DFT results

LaCu3S3 [R-3]; DFT (r2SCAN); lattice constant a: 6.752 Å; lattice constant c: 20.02 Å
Pd3In [Pmmn], Hg incorporated on the In sublattice (Hg_In), 1 in every 8 substituted; DFT (r2SCAN); lattice constant a: 4.617 Å; lattice constant b: 5.816 Å; lattice constant c: 4.771 Å; mean distance from the doped site to its 12 nearest neighbours: 2.847 Å; change in volume per atom: 0.140 %
β-NiAl, Si incorporated on the Ni sublattice (Si_Ni), 1 in every 16 substituted; DFT (r2SCAN); lattice constant a: 2.874 Å; mean distance from the doped site to its 8 nearest neighbours: 2.572 Å; change in volume per atom: 1.141 %
Cu3Al4 [R-3m], Sn incorporated on the Al sublattice (Sn_Al) (next to 6 Al and 6 Cu), 6.25% Sn-doped; DFT (r2SCAN); lattice constant a: 2.816 Å; lattice constant c: 43.09 Å; mean distance from the doped site to its 12 nearest neighbours: 2.763 Å; change in volume per atom: 2.592 %
Ta2NbVN4 [Pmm2], C incorporated on the N sublattice (C_N) (next to 1 Nb, 3 Ta and 2 V), 1 in every 16 substituted; DFT (r2SCAN); lattice constant a: 2.910 Å; lattice constant b: 5.645 Å; lattice constant c: 5.029 Å; mean distance from the doped site to its 6 nearest neighbours: 2.188 Å; change in volume per atom: 0.354 %
hexagonal BaFeO3, Na incorporated on the Ba sublattice (Na_Ba) (site 2 of 2), 1 in every 6 substituted; DFT (r2SCAN); lattice constant a: 5.594 Å; lattice constant c: 13.62 Å; mean distance from the doped site to its 12 nearest neighbours: 2.814 Å; change in volume per atom: -1.458 %
Fe2GeSi [P4/mmm], Al incorporated on the Si sublattice (Al_Si), 1 in every 8 substituted; DFT (r2SCAN); lattice constant a: 2.795 Å; lattice constant c: 5.605 Å; mean distance from the doped site to its 8 nearest neighbours: 2.439 Å; change in volume per atom: 0.445 %
zinc-blende GaP [F-43m], Co incorporated on the Ga sublattice (Co_Ga), 1 in every 27 substituted; DFT (r2SCAN); lattice constant a: 5.440 Å; mean distance from the doped site to its 4 nearest neighbours: 2.265 Å; change in volume per atom: -0.633 %
InGa3P2As2 [Amm2], Se incorporated on the As sublattice (Se_As), 1 in every 8 substituted; DFT (r2SCAN); lattice constant a: 4.057 Å; lattice constant b: 7.990 Å; lattice constant c: 11.38 Å; mean distance from the doped site to its 4 nearest neighbours: 2.596 Å; change in volume per atom: 0.970 %
Ga6AlAs7 [I-4m2], Hg substituting for Ga (site 3 of 3), 16.7% Hg; DFT (r2SCAN); lattice constant a: 4.008 Å; lattice constant c: 40.84 Å; mean distance from the doped site to its 4 nearest neighbours: 2.639 Å; change in volume per atom: 2.896 %
K2MnSe2 [Ibam]; DFT (r2SCAN) (remark: not the ground state); lattice constant a: 7.086 Å; lattice constant b: 13.24 Å; lattice constant c: 6.525 Å [measured: a = 7.166, b = 13.193, c = 6.44 Å (diffraction, on the paper's own axes)]
Hf4ZnGa [P4/mcc], Cd incorporated on the Ga sublattice (Cd_Ga), 1 in every 4 substituted; DFT (r2SCAN); lattice constant a: 6.854 Å; lattice constant c: 5.035 Å; mean distance from the doped site to its 10 nearest neighbours: 2.875 Å; change in volume per atom: 1.416 %